{"compound": "S₃SeSn₂Zn₂", "space_group": "R3m, no. 160", "method": "r²SCAN", "remark": "doubtful: it relaxed to a cell whose proportions differ from the given one's by over 8%", "calculated band gap [eV]": 1.49}
{"compound": "HfIn₆Sc₄Ti", "space_group": "I4/mmm, no. 139", "system": "+2.25% (001) biaxial strain, out-of-plane dimension fixed", "method": "GGA-PBEsol", "remark": "doubtful: two programs disagree under PBEsol", "electronic density of states near the Fermi level (within about 0.4 eV) [states/eV per atom]": 0.807}
{"compound": "TiAuGa2", "space_group": "P4/mmm", "method": "r²SCAN", "V/N [Å³/atom]": 15.9}
{"compound": "L12 PdCu3", "space_group": "Pm-3m", "experiment": "volume 12.56 Å³/atom (diffraction)", "method": "PET-MAD-S 1.6 (machine-learned potential)", "V/N [Å³/atom]": 12.4}